First-principles data

Mo3Fe (Pm-3n) (in the unit cell of V3Fe) was studied in HISS, where its spin polarization near the Fermi level equals 8.59 %, its G_VRH equals 184.7 GPa, its E_Hill equals 499.6 GPa, its elastic stiffness coefficient c11 equals 1078 GPa, its elastic stiffness coefficient c12 equals 307.3 GPa and its elastic stiffness coefficient c44 equals 107.4 GPa. C3H3BrN2O3 (P21/m) was studied in r2SCAN+D3(BJ) (remark: doubtful), where its m_h* (harmonic average over directions) equals 2.805 mₑ. Te2O3F2 (P-1) was studied in r2SCAN+D3(BJ), where its optical absorption threshold at 10 per micron equals 4.170 eV, its reflectance R at λ = 589 nm equals 13.32 %, its optical constant n at 589 nm equals 2.150, its extinction coefficient κ (λ = 589 nm) equals 0.000, its optical constant n at 193 nm equals 2.113 and its extinction coefficient κ (λ = 193 nm) equals 0.977. C6H16Al2Cl4N2 (P-1) was studied in DSH, where its computed energy band gap equals 9.33 eV. Hf9Ni11 (I4/m) was studied in hybrid DFT (HSE06), where its computed energy band gap equals 0.00 eV. Within DFT-PBEsol, Na3VTe4 (I-43m) is found to have a lowest optical phonon frequency at Γ (imaginary shown as negative) of 54.90 1/cm. NiGaF6 (R-3) (ferromagnetically ordered) was studied in DFT-PBEsol, where its formation enthalpy equals -2.02 eV per atom. Within rev-vdW-DF2, Ti3PtS6Se2 (P3m1) is found to have a N(E) within ~0.4 eV of E_F of 0.330 states/eV per atom. Within DFT-PBEsol, Ca2RuCuO6 (R3) (on the lattice of Ca2RuAgO6) is found to have an average nearest-neighbor distance of 1.975 Å and an average distance from the Cu site to its 6 nearest neighbors of 2.268 Å. Ag2SnSbS4 (P2/m) was studied in PET-OMat-S (machine-learned potential), where its formation enthalpy equals -0.20 eV per atom. CaY3Al8 (R3m) (-2% biaxial strain parallel to (0001)) was studied in DFT-PBEsol, where its N(E) within ~0.4 eV of E_F equals 0.539 states/eV per atom, its strain energy E_s equals 8.665 meV per atom and its direction-averaged in-plane stress σ_ip (positive for tension) equals -3.576 GPa. In the lab, ZnTe (F-43m) shows an electron mass of 0.13 m_e. Within DFT-PBEsol, zinc telluride (P6422) is found to have a conduction-band effective mass of 0.05 mₑ. In experiments on LuCoC2 (orthorhombic CeNiC2-type, Amm2), the Debye temperature is 444 K (calorimetric, low temperature specific heat). LuCoC2 (P4/nmm) was studied in DFT (r2SCAN), where its elastic stiffness coefficient c33 equals 405.4 GPa, its elastic stiffness coefficient c44 equals 86.81 GPa, its Poisson's ratio ν_H in the Hill approximation equals 0.268, its longitudinal acoustic velocity (polycrystalline average) equals 5.992 km s⁻¹, its polycrystalline transverse sound velocity equals 3.375 km s⁻¹ and its Debye temperature from elastic constants equals 507.9 K. Y3Zn2Ga (P-3m1) (+0.8% biaxial strain parallel to (0001)) was studied in HSEsol, where its N(E) within ~0.2 eV of E_F equals 0.601 states/eV per atom, its strain energy E_s equals 1.575 meV per atom and its direction-averaged in-plane stress σ_ip (positive for tension) equals 1.313 GPa. U2OsC2 (I4/mmm) (+3.6% biaxial (001) strain at constant perpendicular cell length) was studied in PET-OMat-S (machine-learned potential), where its lowest optical phonon frequency at Γ (imaginary shown as negative) equals 90.66 1/cm. Mo3Co3Cu (R3m) (P = 8 GPa) was studied in DFT (r2SCAN), where its N(E) within ~0.2 eV of E_F equals 0.715 states/eV per atom, its spin polarization near the Fermi level equals -15.19 % and its maximum site-projected spin moment equals 1.593 μ_B. Within DFT (r2SCAN), In3AlP3As (P3m1) (-2.25% biaxial (0001) strain at constant perpendicular cell length) is found to have a m_h* (harmonic average over directions) of 0.237 mₑ, a strain energy E_s of 14.15 meV per atom and a direction-averaged in-plane stress σ_ip (positive for tension) of -4.191 GPa. SrCaPd2CuGe3 (P1) (under uniaxial strain of -1% in the [001] direction) was studied in BLYP, where its N(E) within ~0.4 eV of E_F equals 0.524 states/eV per atom. Within DFT-PBEsol, W2Fe3P (P63/mmc) is found to have a mean atomic volume of 11.7 Å³/atom. Measurements on unstrained MnGe (P213) find a band gap of 0 eV (a metal, no gap). Within hybrid DFT (HSE06), B20 manganese monogermanide (under uniaxial strain of +3% in the [001] direction) is found to have a computed energy band gap of 0.00 eV. Rh5Ni (P4/mmm) was studied in PET-OMat-S (machine-learned potential), where its lowest optical phonon frequency at Γ (imaginary shown as negative) equals 94.40 1/cm. AgTiTe2 (Cm) was studied in DFT (r2SCAN), where its average distance from the Ti site to its 7 nearest neighbors equals 2.889 Å. Within MACE-MPA-0 (machine-learned potential), Ni3Sb (P63/mmc) is found to have a bulk modulus of 157 GPa. LaAg2Zn (C2/c) was studied in hybrid DFT (HSE06) (remark: doubtful: it includes the strain energy of another functional's geometry), where its formation enthalpy equals -0.26 eV per atom.